First-principles data

NaBaSb (F-43m) by MGGAC → calculated smallest direct gap 2.119 eV
CrB-type TaB, +0.75% axial strain in the [001] direction by PBEsol → volume 11.1 Å³ per atom; vs experiment: unstrained TaB (Cmcm): volume = 11.21 Å³/atom (diffraction)
SnGe2 (I41/amd) by LDA → density of states within about 0.2 eV of the Fermi level 0.092 states/eV per atom
ScZn2NiB (P4/mmm) by SevenNet-0 (machine-learned potential) → formation energy -0.19 eV per atom
Sc$_{4}$Zn$_{3}$CdSn$_{4}$ (Imm2) by PET-OMAD-S (machine-learned potential) → volume 19.9 Å³ per atom
CdSb$_{2}$ (I4$_{1}$22), (110)-plane biaxial strain: +1.5% by HSE06 → calculated band gap 0.27 eV
CdZnHg$_{2}$STe$_{3}$ (Amm2) by HISS → volume 30.6 Å³ per atom
Pb$_{3}$CdSe$_{4}$ (C2/m), under biaxial strain of -2.25% in the (010) plane, other dimensions fixed by r2SCAN (remark: without LO-TO splitting) → highest zone-center phonon 161 cm⁻¹
Ta$_{4}$GaInC$_{2}$ (P-6m2) by HSE06 → density of states within about 0.2 eV of the Fermi level 0.317 states/eV per atom
Y2Au2SO3 (Pm) by PBEsol → mean electronic relative permittivity 6.437, long-wavelength refractive index (mean over directions) 2.537
Ag$_{4}$HF$_{3}$ (Pm-3m) by r2SCAN → density 7.161 g/cm³, mean distance to the nearest neighbour 2.421 Å, lattice constant a 4.842 Å, mean distance from the Ag site to its 6 nearest neighbours 2.421 Å
PtNiSi (F-43m) by MS-PBEl → formation energy -0.59 eV per atom
BaAlAu$_{2}$Ga (I-4m2), in the BaMgAu$_{2}$Ga lattice by r2SCAN → resistivity times mean free path, ρλ (along c) 32.58 10⁻¹⁶ Ω m²
Ba3CaTe4 (Cmmm), +2% biaxial strain in the (001) plane, other dimensions held by PBEsol (remark: without LO-TO splitting) → highest zone-center phonon 148 cm⁻¹
Cu$_{2}$PS$_{4}$ (I-42m) by PBEsol → phonon-limited resistivity at 300 K 117.7 μΩ cm
NiB (Cmcm), +2.25% shear strain between [100] and [010] by MACE-MPA-0 (machine-learned potential) → lowest optical phonon at the zone centre (negative if imaginary) 195.8 cm⁻¹
Pd$_{9}$InSn$_{2}$ (P-3m1) by optPBE-vdW → formation energy -0.45 eV per atom
Hf$_{4}$GaP (I422) by SevenNet-0 (machine-learned potential) → bulk modulus 145 GPa
TaAsO (P2$_{1}$/c) by TASK → density of states within about 0.4 eV of the Fermi level 0.218 states/eV per atom
ScIn$_{2}$N$_{3}$ (Imm2) by PBEsol (remark: without LO-TO splitting) → highest zone-center phonon 581 cm⁻¹
Mg$_{2}$Hg$_{2}$ZnSe$_{5}$ (R3m) by PET-OMat-S (machine-learned potential) → shear modulus (Hill average) 16.88 GPa, Young's modulus (Hill average) 45.00 GPa, elastic constant C11 71.60 GPa, elastic constant C12 33.72 GPa, elastic constant C13 29.13 GPa, elastic constant C33 77.22 GPa
BaMgSnSe4 (P4/nbm), on the lattice of BaMgTiSe4 by RS-DDH → calculated band gap 3.02 eV
CsYRuH$_{6}$ (F-43m) by revTPSS → volume 12.6 Å³ per atom
BaSrI$_{4}$ (R-3m) by PBEsol → mean electronic relative permittivity 4.052, long-wavelength refractive index (mean over directions) 2.013, birefringence (extraordinary less ordinary index) -0.001
Cd$_{3}$Hg$_{2}$Zn$_{3}$S$_{8}$ (P3m1) by PBEsol → elastic Debye temperature 230.2 K
MgYPd$_{2}$ (P4/mmm) by HSE06 (remark: without LO-TO splitting) → highest zone-center phonon 272 cm⁻¹
Y4RuAg3 (P4/mmm) by r2SCAN → phonon-limited resistivity at 300 K 20.5 μΩ cm
ZnCd$_{3}$SeTe$_{3}$ (R3m) by SevenNet-0 (machine-learned potential) → shear modulus (Hill average) 9.28 GPa, Young's modulus (Hill average) 25.52 GPa, elastic constant C11 43.64 GPa, elastic constant C12 26.19 GPa, elastic constant C13 27.42 GPa, elastic constant C33 62.91 GPa
NH4At (Imm2), +1% biaxial strain in the (001) plane by HSE06 → calculated band gap 3.87 eV
CrO (P4$_{2}$/mmc) by PBEsol (remark: not the ground state) → calculated band gap 0.00 eV
CsNa$_{2}$CuO$_{2}$ (I4/mmm) by PBEsol → shear modulus (Hill average) 9.05 GPa, Young's modulus (Hill average) 25.26 GPa, elastic constant C11 64.63 GPa, elastic constant C12 24.91 GPa, elastic constant C13 32.61 GPa
AgAlTe$_{2}$ (Pmn2$_{1}$), (100)-plane biaxial strain: +1.6% by PET-OMat-S (machine-learned potential) → volume 32.4 Å³ per atom; vs experiment: unstrained AgAlTe2 (I-42d): volume = 29.31 Å³/atom (diffraction)